Computed values

Q: What does PBEsol give for VRh (P2/m)?
A: The bulk modulus is 257 GPa.

Task: estimate the HISS result for Zn2BeSe3 (P3m1) (at a pressure of 1 GPa) (remark: without LO-TO splitting).
Answer: highest zone-center phonon frequency 545 cm-1
In experiments on Zn2BeSe3 (alloy, F-43m) at ambient pressure, the highest zone-centre phonon is 466 cm⁻¹ (Raman backscattering).

Q: What does PBEsol give for PtMgAs (F-43m)?
A: The bulk modulus is 110 GPa.

Q: What does GAM give for wurtzite gallium nitride (+2% (10-10) biaxial strain)?
A: The volume is 12.5 Å³/atom.
As measured, unstrained GaN (P63mc) has a volume of 11.52 Å³/atom (diffraction).